Calculated properties

K2PtAg3 (space group R-3m) by r2SCAN -> volume 22.2 Å³/atom
Ir3Te8 (space group R-3) by r²SCAN, from the optical spectrum -> plasma frequency of the Drude term 2.41 eV
GaInZnO4 (space group R3m) by r²SCANh (remark: without LO-TO splitting) -> highest Γ-point phonon frequency 662 cm⁻¹
Sn2CuLi2 (space group I4_1/amd) by r²SCAN+rVV10 -> shear modulus μ 34 GPa, elastic modulus 84 GPa
Sr4SnN4 (space group C2/c) by r2SCAN -> mass density 4.95 g cm⁻³, decomposition energy ΔEd (compound minus competing phases) 90 meV/atom, cohesion energy 3.92 eV per atom
Sc4BS3 (space group R-3m) by LDA -> mass density 3.73 g cm⁻³, decomposition energy ΔEd (compound minus competing phases) 131 meV/atom, electronic DOS g(EF) 0.74 per eV per atom
Al5Cu3Sc2(011) surface (space group Cmc2_1) by r2SCAN -> γ_surf 1.64 J m-2
NbGaO4 (space group C2/m) by r2SCAN -> mass density 5.04 g cm⁻³, decomposition energy ΔEd (compound minus competing phases) -11 meV/atom, cohesion energy 6.00 eV per atom
Ir3Y2Si (space group R-3m) by r2SCAN -> magnetic moment per atom 0.00 μ_B/atom
W2HfO8 (space group C2/c) by Boltzmann equation in r²SCAN -> relative coherence contribution to the lattice thermal conductivity at 300 K (BTE, r2SCAN) 18.62 %, lattice thermal conductivity anisotropy ratio κ_max/κ_min at 300 K (BTE, r2SCAN) 1.38, lattice thermal conductivity along the least conductive direction at 300 K (BTE, r2SCAN) 1.96 W/(m·K), average relative linewidth ⟨Γ/ω⟩ at 300 K from the r2SCAN phonon Boltzmann equation 2.45 %, average lattice thermal conductivity at 300 K (r2SCAN) 2.36 W/(m·K)
Na4TiO4 (space group P-1) by r2SCAN -> calculated E_gap 3.98 eV
Ca9Sn3O2 (space group P-3m1) by r2SCAN -> magnetic moment per atom 0.00 μ_B/atom
A15 SnZr3 by r2SCAN -> mass density 7.28 g cm⁻³, decomposition energy ΔEd (compound minus competing phases) 24 meV/atom, cohesion energy 5.46 eV per atom, electronic DOS g(EF) 1.00 per eV per atom
B2 ZnCu by r2SCAN -> volume 12.4 Å³/atom [experiment: volume 12.77 Å³/atom (diffraction)]
FeTlBr3(012) surface (space group Pnma) by r²SCAN+rVV10 -> γ_surf 0.34 J m-2
Cd4BeS5 (space group I-4) by HSE06 -> calculated minimum vertical gap between the valence and conduction bands 2.59 eV, calculated band gap with SOC 2.57 eV, mass density 4.53 g cm⁻³, decomposition energy ΔEd (compound minus competing phases) 31 meV/atom
Li2La2Si3 (space group Cmcm) by r2SCAN -> E_f -0.69 eV per atom
ilmenite TiCdO3 by r²SCANh -> E_f -2.57 eV per atom [experiment: formation enthalpy -1231 kJ/mol (298 K, Barin's thermochemical tables)]
MgAlO(BO3) (space group Pnma) by HSE06 -> phonon thermal conductivity along a at 300 K from the BTE with HSE06 force constants 8.27 W/(m·K), lattice thermal conductivity along the b axis at 300 K from the Boltzmann transport equation with HSE06 14.48 W/(m·K), κL along c at 300 K (HSE06, phonon BTE) 9.37 W/(m·K), κ-weighted median phonon MFP (HSE06, BTE, 300 K) 24.7 nm, average lattice thermal conductivity without isotope scattering at 300 K from the Boltzmann transport equation using HSE06 10.88 W/(m·K), four-phonon scattering rate normalized to the total rate for heat-carrying phonons at 300 K (BTE at the HSE06 level) 6.2 %
GaFeMgO4(112) surface (space group P4_122) by r2SCAN -> γ_surf 1.64 J m-2
BeMgSe2 (space group I-42d) by strained cells' levels (r²SCAN, without spin-orbit coupling) -> electron deformation potential 2.2 eV
SrLaBi (space group I4/mmm) by r2SCAN -> calculated E_gap 0.00 eV
YAgCr2O8 (space group I-4m2) by HSE06 -> calculated minimum vertical gap between the valence and conduction bands 2.36 eV
In2TeO6 (space group P321) by HSE06 -> calculated E_gap 3.09 eV